orthorhombic ordered CdS0.5Se0.5 [Amm2] | r²SCAN (remark: doubtful: it includes the strain energy of another functional's geometry) | formation energy -0.55 eV/atom
cubic ordered AlAs0.5Sb0.5 [F-43m] | PBEsol | volume 26.0 Å³/atom
GeS, two-dimensional crystal, +2.4% equibiaxial in-plane strain | PBE | ionization energy 5.19 eV
trigonal ScGe2SbTe5 [P3m1] | vdW-DF-cx | formation energy -0.44 eV/atom
Cd5HgS6 [P3m1], +2.25% shear strain between [0001] and [11-20] | GLLB-SC | mean electron effective mass 0.15 m_e
K2Ag4Co2O5 [P21/c] | PBE+U | largest spin moment on one atom 2.550 μB
orthorhombic ordered Mg0.5Cd0.5S0.25Se0.25Te0.5 [Pmm2], under biaxial strain of -0.5% in the (001) plane | r²SCAN | energy relative to the unstrained cell 0.238 meV/atom | mean in-plane stress, positive in tension -0.221 GPa
tetragonal MoMnB2 [I-4m2], constrained to the WMoB2 lattice | PBEsol | mean distance to the nearest neighbour 2.076 Å | mean distance from the Mn site to its 7 nearest neighbours 2.255 Å
tetragonal ordered Sr0.5Ca0.5CuO2 [P4/mmm], under biaxial strain of +1% in the (001) plane | PW91 | density of states within about 0.2 eV of the Fermi level 0.185 states/eV per atom
tetragonal NbCs3O8 [I-42m] | r²SCAN (remark: doubtful) | hole mass (harmonic mean over directions) 5.311 m_e
rhombohedral ordered Sn0.4Ge0.3Si0.3 [R3m], +5.4% [11-20]/[0001] shear strain | revTPSS | calculated band gap 0.00 eV
trigonal Sn2GeAl5 [P3m1] | PET-MAD-S 1.6 (machine-learned potential) | formation energy 0.21 eV/atom
MgZn6O7 [Cm], +0.5% biaxial strain in the (001) plane | PBE | lattice constant a 10.90 Å | lattice constant b 3.292 Å | lattice constant c 9.725 Å | density 5.054 g/cm³ | mean distance to the nearest neighbour 2.000 Å | shortest distance from O to its first shell of neighbours 1.984 Å
SnSiO4 [Cmmm], -1.5% biaxial strain in the (100) plane | GW (G0W0@LDA) | calculated smallest direct gap 4.580 eV
senarmontite (Sb2O3), under biaxial strain of +0.5% in the (001) plane | HSE06@PBE | calculated smallest direct gap 4.217 eV; vs experiment: unstrained Sb2O3 (orthorhombic, Pccn): optical gap = 3.3 eV
tetragonal ordered W0.5Mo0.5O3 [P4cc], under biaxial strain of -1.5% in the (001) plane | PBEsol | volume 13.1 Å³/atom
hexagonal CdO [P6_3mc] | MACE-MPA-0 (machine-learned potential) | formation energy -1.14 eV/atom; vs experiment: CdO (fcc, Fm-3m): formation enthalpy = -258.2 kJ/mol (298 K)
rhombohedral FeMnBi2O6 [R3] | SCAN | net magnetic moment 0.76 μB/atom
trigonal ordered In0.25Ga0.75Se0.625S0.375 [P3m1] | HSE06@PBE | calculated band gap 1.44 eV
cubic PbLi [Fd-3m] | PET-OMat-S (machine-learned potential) | volume 25.7 Å³/atom; vs experiment: PbLi (R-3m): volume = 22.21 Å³/atom (diffraction)
thortveitite-type In2Ge2O7 [C2/m], under 3 GPa | PBE (remark: doubtful) | hole mass (harmonic mean over directions) 1.274 m_e
cubic ZrPbSr2O6 [Fm-3m] | MS2 (remark: doubtful: it includes the strain energy of another functional's geometry) | formation energy -2.61 eV/atom
monoclinic Zr2HfSiO8 [Cm], constrained to the HfZr2TiO8 lattice | PBEsol | mean electron effective mass 0.95 m_e
L10 NiZn [P4/mmm], +1% biaxial strain in the (001) plane | PBE | density of states within about 0.2 eV of the Fermi level 0.314 states/eV per atom | mean Fermi velocity 7.139 10⁵ m/s | energy relative to the unstrained cell 0.588 meV/atom | mean in-plane stress, positive in tension 0.809 GPa
Cd2Zn6S6TeSe [Pm], +1% biaxial strain in the (100) plane | PBEsol | calculated band gap 0.56 eV
rhombohedral AgNi [R-3m], under biaxial strain of +2% in the (11-20) plane | EAM (force field) | volume 14.9 Å³/atom
monoclinic Si [C2/m], +3.6% axial strain along [100] at fixed cross-section | PBE (remark: doubtful) | mean electron effective mass 0.27 m_e; vs experiment: unstrained Si (phase not stated): electron mass = 0.19 m_e (lowest value of the anisotropic mass)
trigonal NiCoTiSi6 [P3m1], under 7.5 GPa | r2SCAN+rVV10 | density of states within about 0.2 eV of the Fermi level 0.222 states/eV per atom
L12 ScAl3 [Pm-3m] | optB86b-vdW (remark: doubtful) | mean Fermi velocity 7.402 10⁵ m/s
CrWO6, two-dimensional crystal, +1% equibiaxial in-plane strain | PBEsol | calculated smallest direct gap 1.228 eV
MgAl2O4 spinel [Fd-3m], -1% biaxial strain in the (001) plane | HSE06@PBE | calculated smallest direct gap 7.158 eV
tetragonal ordered Hf0.5Ti0.5Se2 [P-4m2] | MACE-MPA-0 (machine-learned potential) | formation energy -0.86 eV/atom